Simulation summary

Compound  Space group  System  experiment  Theory  Calculated direct band gap [eV]
GaAlTe2  -  sheet, -0.8% biaxial strain in its plane  -  r2SCAN meta-GGA  2.845
rutile (titania)  -  -  smallest direct gap 3.2 eV (rutile)  B3LYP  3.591
SrAl2HfO6  R32, no. 155  at a pressure of 16 GPa  -  HSE06@PBE  5.899
MgAl2N2F2  F-43m, no. 216  -  -  HSE06@PBE  2.371
CaBrCl  P2/m  +2.4% biaxial strain in the (001) plane  -  HSE06 hybrid DFT  6.200
ordered AlP0.5As0.5  P3m1, no. 156  under uniaxial strain of -1% in the [0001] direction  -  GLLB-SC  3.260
Ga3V3N8  P-6, no. 174  +3% uniaxial deformation along [0001], cell otherwise fixed  -  GGA-PBEsol  0.681
Mo3S4Te2  -  two-dimensional (2D) nanosheet, uniaxial ε = +0.8% along the shortest lattice translation  -  PBE0@PBE  2.768
3R-tungsten diselenide  -  at a pressure of 3 GPa  WSe2 (P63/mmc) at ambient pressure: smallest direct gap 1.62 eV (300 K, piezoreflectance)  GGA-PBEsol  1.798
ordered Al0.5Ga0.5Sb  P3m1, no. 156  -  -  PBE+D3(BJ)  0.233
In5AlP6  P-4m2, no. 115  at a pressure of 1.5 GPa  -  SCAN  1.441
AlBN2  P-6m2  -  -  DFT-LDA  2.290
ordered In0.6Ga0.4P0.8As0.2  R3m, no. 160  at a pressure of 4 GPa  -  GGA-PBEsol  0.666
beta-Si3N4  P63/m  +1% biaxial strain in the (10-10) plane  unstrained Si3N4 (Fd-3m): band gap 5.05 eV  HSE06@PBE  5.819
cesium hexafluorobismuthate (CsBiF6)  R-3, no. 148  -  -  GW (G0W0 from PBE)  6.534
ScCuOSe  Pmm2, no. 25  -  -  optB88-vdW  0.393
InGa3Al2Sb6  Cm  -2.4% uniaxial strain along [010], other dimensions held  -  HSE06@PBE  0.873
vacancy-ordered double perovskite cesium tin(IV) bromide  Fm-3m, no. 225  -  -  HSEsol  2.327
tantalum(V) oxide (Ta2O5)  Cmmm, no. 65  -  Ta2O5 (Amm2): band gap 4.0 eV (powder, diffuse reflectance)  GGA-PBEsol  2.752
caesium lead iodide (CsPbI3)  I4/mcm, no. 140  under uniaxial strain of +1.2% in the [100] direction  -  HSE06@PBE  1.835
ordered Cd0.5Zn0.5SnO3  R3, no. 146  -  -  GGA-PBE  1.218
HfSi2O6  C222, no. 21  -  -  r2SCAN meta-GGA  5.759
gallium(II) sulfide (GaS)  -  two-dimensional (2D) nanosheet, uniaxial strain of +6% in the sheet plane, transverse to the shortest primitive vector, no Poisson relaxation  -  PBE0@PBE  3.264
InAl2P3  Cmc21, no. 36  -  -  GGA-PBE  1.877
MgBi2TiO6  R-3, no. 148  (0001)-plane biaxial strain: +1.5%, cell clamped out of plane  -  HSE06 hybrid DFT  3.761
RbAgO  I4/mmm  on the lattice of KAgO  -  GGA-PBEsol  1.442
CdTi2SnO6  R3, no. 146  -  -  HSE06 hybrid DFT  2.854
scandium tantalate (ScTaO4)  C2/c, no. 15  -  -  SCAN  4.293
rock-salt lead(II) telluride  Fm-3m, no. 225  -  smallest direct gap 0.32 eV (rocksalt, 300 K, direct)  PBE0  1.618
LaScO3  P3m1  -  LaScO3 (Pnma): band gap 6.0 eV (onset of optical conductivity)  HSE06 hybrid DFT  5.269
sinoite (disilicon dinitride oxide)  -  (001) plane strained biaxially by +3%  -  GGA-PBEsol  4.511
MgSnN2  I-42d  -  MgSnN2 (alloy, Fm-3m): band gap 2.3 eV  HSE06@PBE  2.119